DFT results

Calculations on ZrGeSi2O8 (C2/m, #12) (at 8 GPa) with MS2 yield an atomic volume of 9 Å³/atom. With PBE+D3(BJ), we obtain for Hf2ZrS5Te (P3m1, #156) (biaxial ε_∥ = +2.4%, (0001) plane) a strain energy of 9.904 meV per atom and an average in-plane stress (tensile positive) of 2.931 GPa. With PBE+U, we obtain for LiMnNiF6 (C2/c, #15) a maximum atom-resolved spin moment of 3.870 μB. Calculations on Pd3NiGe4 (Pm) with WC yield a density of states N(E) averaged over approximately E_F ± 0.2 eV of 0.284 states/eV per atom. Calculations on Hf3ZrO8 (Cmmm) with r2SCAN yield an a-axis lattice constant of 7.139 Å, a b lattice parameter of 10.10 Å, a c of 3.570 Å, a calculated density of 9.742 g/cm^3, an average nearest-neighbour interatomic distance of 2.180 Å and a d_min(Zr–first shell) of 2.195 Å. With GFN1-xTB (tight binding), we obtain for NbW2ReS8 (Pmm2, #25) (uniaxially strained by +1.6% along [001]) (remark: doubtful: it relaxed to a cell whose proportions differ from the given one's by over 8%) an electron effective mass m* of 1.94 m0. With PBE, we obtain for LaFe9Ga4C (I4/mcm, #140) a maximum atom-resolved spin moment of 2.230 μB. With r2SCAN, we obtain for LuIn2GaO6 (R3, #146) an atomic volume of 12 Å³/atom. When SrCo2Al9 (P6/mmm) is measured, a = 7.91, c = 3.96 Å (single crystal, X-ray diffraction). Calculations on SrCo2Al9 (P6/mmm, #191) with PBE yield an a-axis lattice constant of 7.905 Å and a c of 3.911 Å. As measured, Fe3Al (D03, Fm-3m) has an ordered moment of 2.14 μB (for Fe, the other Fe site, not Fe1). Calculations on L12 triiron aluminide (Pm-3m, #221) with vdW-DF yield a density of states N(E) averaged over approximately E_F ± 0.2 eV of 0.473 states/eV per atom, a mean Fermi velocity ⟨v_F⟩ of 2.965 10⁵ m/s, a spin polarization P close to the Fermi level of -56.46 % and a maximum atom-resolved spin moment of 2.396 μB. With PET-OMAD-S+D3(BJ) (machine-learned potential), we obtain for CuPt-ordered In2PAs (R3m) (+3% biaxial strain in the (0001) plane, other dimensions held) (remark: without LO-TO splitting) a highest optical phonon frequency at Γ of 297 cm⁻¹. Calculations on Ag3TaSe2Te2 (Cmm2, #35) with PBEsol yield a minimum optical phonon frequency ω_min at the Γ point (imaginary modes negative) of 38.25 cm⁻¹. With CHGNet 0.3.0 (machine-learned potential), we obtain for Ba2RuTaO6 (Fm-3m) a K_0 of 142 GPa. With PBEsol, we obtain for Fe3CoPdNi (Cm, #8) (uniaxially strained by -1.2% along [001]) a longest Ni–neighbour distance in the first coordination sphere of 2.584 Å and a mean ε_trans of 0.408 %. Measurements on SnSe (Pnma) find a band gap of 0.99 eV (orthorhombic (GeS-type, Pnma), single crystal, 20 K, x-polarised optical absorption). Calculations on α-SnSe (Pnma) with PBE yield a theoretical E_g of 0.5 eV. With PBE+D3(BJ), we obtain for In3PSb2 (I-4m2, #119) (biaxial ε_∥ = +1.5%, (001) plane) a strain energy of 2.717 meV per atom and an average in-plane stress (tensile positive) of 0.887 GPa.